{"formula": "monoclinic In2Ga2STe2Se", "sg": "Pm, No. 6", "xc": "PET-MAD-S 1.6+D3(BJ) (machine-learned potential)", "G_VRH [GPa]": 14.72, "aggregate Young's modulus Y (VRH) [GPa]": 37.34, "frequency of the highest optical mode at Γ in the computed cell [cm^-1]": 282.8, "energy relative to the composition-weighted average of In2Ga2SSe3 and In2Ga2STe3 in their Pm forms [meV atom⁻¹]": -4.128, "Hill-averaged Poisson ratio": 0.268}
{"formula": "tetragonal CdGa2O4", "sg": "P-42m, No. 111", "xc": "r2SCAN meta-GGA", "lowest q = 0 optical phonon frequency ν_opt (minus sign if imaginary) [cm^-1]": 86.84, "average ε∞": 3.572, "static refractive index n(0) averaged over directions": 1.890}
{"formula": "tetragonal ZrNbCO", "sg": "P4/mmm, No. 123", "case": "on the lattice of ZrNbCN", "xc": "r2SCAN meta-GGA", "DOS within ~0.2 eV of EF [states/eV per atom]": 0.380, "Fermi velocity averaged over the Fermi surface [10⁵ m/s]": 7.664, "Drude ħω_p (rms average over x, y and z) [eV]": 7.301, "ab-plane unscreened plasma frequency [eV]": 8.184, "ωp ∥ c [eV]": 5.092, "⟨ρλ⟩ (orientational average) [10⁻¹⁶ Ω m²]": 7.484}
{"formula": "tetragonal Zr2N", "sg": "I41/amd, No. 141", "case": "+1.5% biaxial strain in the (001) plane", "xc": "PET-OMat-S (machine-learned potential)", "remark": "without LO-TO splitting", "top zone-centre optical mode [cm^-1]": 522}
{"formula": "rhombohedral TlVF6", "sg": "R-3m, No. 166", "xc": "HSE06 hybrid DFT", "ΔEf [eV atom⁻¹]": -2.67}
{"formula": "tetragonal Ga4SnSb2Te", "sg": "I-42m, No. 121", "case": "at 2 GPa", "xc": "r2SCAN meta-GGA", "lowest q = 0 optical phonon frequency ν_opt (minus sign if imaginary) [cm^-1]": 51.16}
{"formula": "rhombohedral NbTiCN", "sg": "R3m, No. 160", "xc": "r2SCAN meta-GGA", "V/N [A^3/atom]": 10.4}
{"formula": "LaSF", "sg": "P63/mmc", "lab value": "LaSF (P4/nmm): volume 18.96 Å³/atom (diffraction)", "xc": "DFT (PBEsol)", "V/N [A^3/atom]": 18.9}